DFT results

[r2SCAN] intermetallic RuSn2 [I4/mcm], +1% biaxial strain in the (110) plane: lattice constant a = 6.390 Å, lattice constant c = 5.825 Å, density = 9.456 g/cm³, mean distance to the nearest neighbour = 2.794 Å, shortest distance from Sn to its first shell of neighbours = 2.786 Å, longest distance from Sn to its first shell of neighbours = 3.587 Å; vs measured: unstrained RuSn2 (I4/mcm): a = 6.389, c = 5.693 Å (diffraction)
[r2SCAN] magnesium gallium bismuth oxide (Mg2GaBiO6) [R3]: lattice constant a = 5.212 Å, lattice constant c = 13.94 Å, density = 6.428 g/cm³, mean distance to the nearest neighbour = 2.001 Å, shortest distance from Mg to its first shell of neighbours = 2.030 Å, longest distance from Mg to its first shell of neighbours = 2.157 Å
[r²SCAN+D3(BJ)] SiP [P-3m1], -2% biaxial strain in the (0001) plane: lattice constant a = 3.450 Å, lattice constant c = 7.733 Å, density = 2.461 g/cm³, mean distance to the nearest neighbour = 2.233 Å, shortest distance from P to its first shell of neighbours = 2.233 Å, longest distance from P to its first shell of neighbours = 2.233 Å; vs measured: unstrained SiP (Cmc21): density = 2.4 g/cm³ (powder)
[r2SCAN] KB2SbO6 [R-3]: lattice constant a = 4.886 Å, lattice constant c = 18.23 Å, density = 3.679 g/cm³, mean distance to the nearest neighbour = 1.570 Å
[r2SCAN] intermetallic TaNi4 [I4/m]: lattice constant a = 5.749 Å, lattice constant c = 3.546 Å, density = 11.78 g/cm³, mean distance to the nearest neighbour = 2.496 Å
[rVV10] gold selenide (AuSe) [C2/m]: lattice constant a = 8.148 Å, lattice constant b = 3.790 Å, lattice constant c = 6.598 Å, density = 9.417 g/cm³, mean distance to the nearest neighbour = 2.508 Å, β of the conventional cell = 107.2 °; vs measured: a = 8.363 Å (powder X-ray diffraction, on the paper's own axes)
[PBEsol] Ga2AlN2P [Imm2]: lattice constant a = 3.385 Å, lattice constant b = 10.14 Å, lattice constant c = 4.782 Å, density = 4.560 g/cm³, mean distance to the nearest neighbour = 1.991 Å, shortest distance from P to its first shell of neighbours = 2.284 Å
[r2SCAN] MgSiO3 [Ibam]: lattice constant a = 9.487 Å, lattice constant b = 10.76 Å, lattice constant c = 5.468 Å, density = 2.390 g/cm³, mean distance to the nearest neighbour = 1.682 Å, shortest distance from Si to its first shell of neighbours = 1.614 Å; vs measured: MgSiO3 (enstatite, Pbca): density = 3.2 g/cm³ (298 K)
[HSE06] barium indium telluride (BaIn2Te4) [I422]: lattice constant a = 8.667 Å, lattice constant c = 7.146 Å, density = 5.428 g/cm³, mean distance to the nearest neighbour = 2.933 Å, mean distance from Te to its 2 nearest neighbours = 2.812 Å
[r2SCAN] rock-salt BaO: lattice constant a = 5.544 Å, density = 5.977 g/cm³, mean distance to the nearest neighbour = 2.772 Å; vs measured: a = 5.523 Å (face-centred cubic), density = 6.001 g/cm³ (rock salt, 296 K, X-ray density)
[r2SCAN] barium palladium copper phosphide (Ba2PdCuP2) [P-6m2]: lattice constant a = 4.204 Å, lattice constant c = 9.377 Å, density = 5.861 g/cm³, mean distance to the nearest neighbour = 2.742 Å
[r2SCAN] Ca2Co2CSi [C2/m]: lattice constant a = 7.081 Å, lattice constant b = 8.876 Å, lattice constant c = 3.828 Å, density = 3.907 g/cm³, mean distance to the nearest neighbour = 2.101 Å, mean distance from C to its 2 nearest neighbours = 1.745 Å
[r2SCAN] calcium thorium sulfide (Ca2ThS4) [Cmmm]: lattice constant a = 8.029 Å, lattice constant b = 11.59 Å, lattice constant c = 4.140 Å, density = 3.797 g/cm³, mean distance to the nearest neighbour = 2.812 Å
[r2SCAN] SrCaAu2Ga2 [P-3m1], -1.5% uniaxial strain along [1-100]: lattice constant a = 4.527 Å, lattice constant c = 7.725 Å, density = 7.932 g/cm³, mean distance to the nearest neighbour = 2.817 Å, shortest distance from Au to its first shell of neighbours = 2.607 Å, longest distance from Au to its first shell of neighbours = 2.636 Å
[r2SCAN] lanthanum palladium copper germanide (La2PdCuGe2) [P-6m2], at 1.5 GPa: lattice constant a = 4.294 Å, lattice constant c = 8.380 Å, density = 7.359 g/cm³, mean distance to the nearest neighbour = 2.734 Å, shortest distance from Pd to its first shell of neighbours = 2.479 Å, longest distance from Pd to its first shell of neighbours = 2.479 Å
[r2SCAN] K2Li4BiAs [Pmm2]: lattice constant a = 4.653 Å, lattice constant b = 6.909 Å, lattice constant c = 6.520 Å, density = 3.089 g/cm³, mean distance to the nearest neighbour = 2.817 Å
[r2SCAN] intermetallic CuAg8 [I4/mmm] (remark: doubtful: the k-mesh, or the interpolation on it, may be too coarse): lattice constant a = 8.594 Å, lattice constant c = 4.063 Å
[PBEsol] KNaLiAs [R3m]: lattice constant a = 4.691 Å, lattice constant c = 17.39 Å, density = 2.163 g/cm³, mean distance to the nearest neighbour = 2.901 Å
[r2SCAN] TaPt2 [Immm], at 3 GPa: lattice constant a = 2.823 Å, lattice constant b = 3.908 Å, lattice constant c = 8.502 Å, density = 20.23 g/cm³, mean distance to the nearest neighbour = 2.783 Å, shortest distance from Ta to its first shell of neighbours = 2.783 Å
[r2SCAN] intermetallic TiNiCuAl [F-43m], at 8 GPa: lattice constant a = 5.823 Å, density = 6.631 g/cm³, mean distance to the nearest neighbour = 2.521 Å, shortest distance from Ti to its first shell of neighbours = 2.521 Å, longest distance from Ti to its first shell of neighbours = 2.521 Å, change in volume = -4.306 %
[HSE06] barium aluminum oxide (BaAl2O4) [P6_322]: lattice constant a = 5.208 Å, lattice constant c = 8.885 Å, density = 4.062 g/cm³, mean distance to the nearest neighbour = 1.909 Å; vs measured: a = 5.22, c = 8.78 Å (H2_8); BaAl2O4 (P63): density = 3.99 g/cm³
[HSE06] Pb3S2Se [I4/mmm], at 1 GPa: lattice constant a = 4.246 Å, lattice constant c = 18.00 Å, density = 7.827 g/cm³, mean distance to the nearest neighbour = 2.960 Å, shortest distance from Se to its first shell of neighbours = 3.003 Å, longest distance from Se to its first shell of neighbours = 3.057 Å
[r2SCAN] scandium aluminum nitride (Sc5Al2N7) [R-3m]: lattice constant a = 3.101 Å, lattice constant c = 52.90 Å, density = 4.262 g/cm³, mean distance to the nearest neighbour = 2.175 Å, shortest distance from Al to its first shell of neighbours = 2.115 Å, longest distance from Al to its first shell of neighbours = 2.115 Å
[r2SCAN] SrCaAl2Si2O8F2 [C2], -1.5% biaxial strain in the (010) plane: lattice constant a = 6.412 Å, lattice constant b = 8.661 Å, lattice constant c = 6.861 Å, density = 3.868 g/cm³, mean distance to the nearest neighbour = 1.768 Å, shortest distance from Sr to its first shell of neighbours = 2.391 Å